Simulation summary

PBE gives Rb2Hf2O5 (space group P4/mmm) a calculated widest gap near the Fermi level of 1.991 eV and a calculated gap between filled and empty levels of 1.991 eV.
PBE predicts that H substituting for O (next to 1 W) in MoWO6 (space group P4mm) (8.33% H) has a lattice constant a of 5.326 Å and a change in volume per atom of -0.500 %.
PBE predicts that the (010) surface of W3Mo (space group Cmmm) (4.5 Å film) has a density of states within about 0.2 eV of the Fermi level of 0.942 states/eV per atom.
LDA gives La3In4Cl (space group I4/mcm) a density of states within about 0.4 eV of the Fermi level of 0.424 states/eV per atom.
PBEsol predicts that the YAgSb2 (100) surface (space group P4/nmm) (film 8.6 angstroms in thickness) has a surface energy of 1.04 J/m2.
PBE predicts that Fe substituting for Al in AlGaP2 (space group P-4m2) (10% Fe) (remark: doubtful: the moment doesn't fit the electron count, so bands are partly filled on this k-mesh) has a net spin moment of the cell of 4.188 μB and a largest spin moment on one atom of 2.813 μB.
PBEsol predicts that the FeCo4 (110) surface (space group I4/mmm) (film 3.5 angstroms in thickness) has a density of states within about 0.2 eV of the Fermi level of 1.290 states/eV per atom, a spin polarisation near the Fermi level of -73.21 % and a largest spin moment on one atom of 2.847 μB.
MEAM (force field) gives CoPt (space group C2/m) a shear modulus (Hill average) of 70.17 GPa, a Young's modulus (Hill average) of 191.0 GPa, a Poisson's ratio (Hill average) of 0.361, a longitudinal speed of sound in a polycrystal of 4.541 km/s, a transverse speed of sound in a polycrystal of 2.119 km/s and an elastic Debye temperature of 298.4 K. Experimentally, CoPt (phase not stated) has a Young's modulus of 196.13 GPa (tempered after quenching, partly ordered).
PBEsol gives Pb substituting for Bi in LiBi (space group P4/mmm) (1 in 16) a density of states within about 0.4 eV of the Fermi level of 0.326 states/eV per atom.
PBE+D3 gives BeGeAsP (space group I212121) a mean electron effective mass of 0.33 m_e.
PBEsol predicts that tetragonal SrSi2 has a formation energy of -0.42 eV/atom. As measured, it has a formation enthalpy of -120.9 kJ/mol, or -0.4177 eV/atom (298 K, Knudsen effusion mass spectrometry and weight loss).
PBEsol predicts that the ordered Mg0.5Zn0.5O (110) surface (space group P4/mmm) (film 8.5 angstroms in thickness) has a mean distance to the nearest neighbour of 2.110 Å, a distance between the film's outermost nuclei of 6.486 Å and a shortest distance between two atoms of 2.094 Å.
MACE-MPA-0+D3(BJ) (machine-learned potential) predicts that delta-GaSe (space group P63mc) has a volume of 24.7 Å³/atom. Measurements on GaSe (P63mc) find a volume of 24.41 Å³/atom (diffraction).
LDA predicts that the Li2AgGe (110) surface (space group Fm-3m) (film 6.6 angstroms in thickness) (remark: doubtful: it includes the strain energy of another functional's geometry) has a surface energy of 0.99 J/m2.
HSE06@PBE predicts that PbCdSSe (space group P3m1) has a calculated smallest direct gap of 1.347 eV.
PBE+U predicts that NiO (space group R-3m) has a calculated widest gap near the Fermi level of 3.255 eV and a calculated gap between filled and empty levels of 3.255 eV. Experimentally, it has a band gap of 3.5 eV (4 K, optical reflectivity).
r2SCAN predicts that Cd2YBiO4Br2 (space group Pm) has a calculated band gap of 3.29 eV.
PBE+D3(BJ) gives Ge substituting for Ga (next to 1 Ga and 3 Se) in InGa3Te2Se2 (space group P3m1) (1 in 12) (remark: doubtful) a substitution energy of 1.26 eV.
PBE predicts that LaH3 (space group Fm-3m) (remark: doubtful) has a density of states within about 0.2 eV of the Fermi level of 0.024 states/eV per atom.
PBE predicts that the In2NP (11-20) surface (space group P3m1) (film 5.8 angstroms in thickness) has a calculated smallest direct gap of 0.630 eV.
r2SCAN gives ScNi2Si2 (space group I4/mmm) (remark: doubtful: the average over energy may be far from the value at the Fermi level itself, and can even change the other way) a density of states within about 0.4 eV of the Fermi level of 0.608 states/eV per atom.
MACE-MPA-0 (machine-learned potential) gives phosphorus-site arsenic (As(P)) in B3 AlP (1 out of 16) a substitution energy of 0.29 eV.
PBE gives BaPbTi2O6 (space group I4mm) a lattice constant a of 5.503 Å, a lattice constant c of 9.282 Å, a density of 6.337 g/cm³, a mean distance to the nearest neighbour of 2.024 Å and a mean distance from Pb to its 4 nearest neighbours of 2.475 Å.
HSE06 predicts that the Te (0001) surface (space group P3121) (film 6.0 angstroms in thickness) has an ionization energy of 6.02 eV. When Te (P3121) is measured, the ionisation energy is 4.9 eV (photoemission threshold).